First-principles data

formula  symmetry  case  expt.  theory  remark  result
cubic CuSbTe  P213, cubic  Se atom occupying a Te lattice site, site fraction 1/8  -  r2SCAN  -  lattice parameter a 6.521 Å; average distance from the dopant site to its 4 nearest neighbors 2.651 Å; ΔV/V (per-atom volumes) -1.253 %
GdPtSi  -  (110)-oriented film, approximately 7 Å thick  -  PBEsol  -  net spin moment 2.4 Bohr magnetons per atom
Al5As3Sb2  Cm  -  -  PET-OMat-S+D3(BJ) (machine-learned potential)  -  formation energy -0.2 eV/atom
rhombohedral gallium(II) sulfide (GaS)  R-3m, rhombohedral  -  GaS (3-layer polytype, R-3m): band gap 2.55 eV (film, room-temperature photoluminescence)  B3LYP  -  computed widest band gap in the vicinity of the Fermi level 2.871 eV; computed energy separation between the highest filled and lowest empty states 2.871 eV
Cd5Se2STe2  Imm2  -  -  LMBJ  -  mh* (harmonic average over directions) 0.538 m0
Ga6AsN5  P31m  -  -  HLE17  -  mh* (harmonic average over directions) 0.419 m0
orthorhombic Sr2PtH6(110) surface  Cmce, orthorhombic  10.2-Å-thick slab  -  PBEsol  -  computed electronic band gap 1.7 eV
rhombohedral Nb2V3Fe  R-3m, rhombohedral  Os atom occupying a Fe lattice site, site fraction 1/4  -  PBEsol  -  substitution energy -0.6 eV
tetragonal ordered CdSnSe0.25S1.25Te0.5  I4mm, tetragonal  -  -  PBEsol  -  atomic volume 24 Å3/atom
trigonal ordered PtS0.4Se0.6Te  P3m1, trigonal  neutral Se vacancy defect (site 2 of 3), 60-atom supercell  -  rVV10  -  D(E) averaged from about 0.4 eV below to about 0.4 eV above EF 0.359 states/eV per atom
triclinic HfZr3Nb(010) surface  P-1, triclinic  21.0-Å-thick slab  -  PBEsol  -  computed electronic band gap 0.0 eV
trigonal SrHfB2C2  P-3m1, trigonal  -  -  PBEsol  -  atomic volume 10 Å3/atom
hexagonal MgZr6Sn  P-6m2, hexagonal  neutral Zr vacancy defect (site 2 of 2), 24-atom simulation cell, with respect to the elemental phases  -  MACE-MPA-0 (machine-learned potential)  -  defect formation enthalpy ΔHf 1.8 eV
V5W11  P4/mmm  -  -  BLYP  -  D(E) averaged from about 0.4 eV below to about 0.4 eV above EF 0.521 states/eV per atom
orthorhombic Y3GaSe2  Immm, orthorhombic  -  -  r2SCAN  -  atomic volume 25 Å3/atom
CaPb2Te3  P-3m1  (11-20) surface, 11.3 Å film  -  PBEsol  -  E_vac − E_VBM 4.5 eV
rhombohedral RuCo2PtAl4  R-3m, rhombohedral  neutral Al-on-Pt antisite defect, 32-atom simulation cell, with respect to the elemental phases  -  HSE06  doubtful: it includes the strain energy of another functional's geometry  defect formation enthalpy ΔHf 2.9 eV
KIrTeSe  C2/m  -  -  optB88-vdW  doubtful: it includes the strain energy of another functional's geometry  formation energy -0.5 eV/atom
trigonal Pd25Ge9  P-3, trigonal  Au atom occupying a Pd lattice site (next to 3 Ge and 9 Pd), site fraction 1/25  -  r²SCAN+D3(BJ)  -  D(E) averaged from about 0.4 eV below to about 0.4 eV above EF 0.396 states/eV per atom
Pd5AuAg2  Pbam  -  -  r2SCAN  -  D(E) averaged from about 0.4 eV below to about 0.4 eV above EF 0.820 states/eV per atom
cubic La2IrPd  Fm-3m, cubic  Mn atom occupying an Ir lattice site, site fraction 1/8  -  r2SCAN  -  D(E) averaged from about 0.4 eV below to about 0.4 eV above EF 0.615 states/eV per atom; spin polarisation near the Fermi level -2.74 %; net spin magnetic moment per cell 3.724 μ_B; maximum local spin moment 4.408 μ_B
trigonal cadmium iodide (CdI2)  P-3m1, trigonal  free-standing 2D crystal, 4 ML  -  r²SCAN+D3(BJ)  -  E_vac − E_VBM 6.6 eV
rhombohedral ScHf2Rh4Zn  R-3m, rhombohedral  Al atom occupying a Zn lattice site, site fraction 1/4  -  r2SCAN  -  substitution energy -0.6 eV
tetragonal HfNbMn2(110) surface  P4/mmm, tetragonal  4.3-Å-thick slab  -  PBEsol+SOC  -  D(E) averaged from about 0.2 eV below to about 0.2 eV above EF 1.414 states/eV per atom; maximum local spin moment 1.743 μ_B; largest absolute orbital contribution to an atom's magnetic moment 0.028 μ_B
Ta3WMn2  -  (101)-oriented film, ~12 Å thick ({310} of the parent cubic lattice), outermost Mn replaced by Fe  -  HSE06  doubtful: the result may owe much to the strain of another method's geometry  work function 4.3 eV
trigonal Co2AlSi2  P-3m1, trigonal  Fe atom occupying a Co lattice site, site fraction 1/18  -  PBEsol  -  substitution energy 0.5 eV
ZrNi4P2  P42/mnm  -  -  r2SCAN  -  lattice parameter a 6.891 Å; c 3.548 Å
cubic Ti6Al2C(111) surface  Fm-3m, cubic  14.1-Å-thick slab  -  r2SCAN  doubtful  work function 4.2 eV
orthorhombic WAs  Pnma, orthorhombic  -  -  vdW-DF2  -  computed electronic band gap 0.0 eV
monoclinic ordered VPtS0.5Se3.5  Pm, monoclinic  -  -  r2SCAN  doubtful: the average over energy may be far from the value at the Fermi level itself, and can even change the other way  D(E) averaged from about 0.4 eV below to about 0.4 eV above EF 0.262 states/eV per atom
tetragonal Ag2CuPS4  I-4, tetragonal  -  -  HLE16  -  electron effective mass 0.42 m0
monoclinic LaCuAg3Si2  Pm, monoclinic  -  -  PBEsol  -  atomic volume 18 Å3/atom